Computed values

Within PET-OMat-S (machine-learned potential), B2 ScRh is found to have a formation energy of -1.00 eV/atom. Measurements on it find a formation enthalpy of -0.979 eV/atom.
Ag2 Cu5 Ni1 (Pmmm) was studied in LDA (remark: doubtful: it includes the strain energy of another functional's geometry), where its formation energy equals 0.16 eV/atom.